| formula | symmetry | case | theory | predicted lowest Ce³⁺ 4f → 5d excitation energy [eV] |
|---|---|---|---|---|
| perovskite LaLuO3 | - | site: Lu | r2SCAN+U ΔSCF, scaled to measurement | 2.46 |
| Gd2OSe2 | No. 62 | - | PBEsol ΔSCF, scaled to measurement | 2.75 |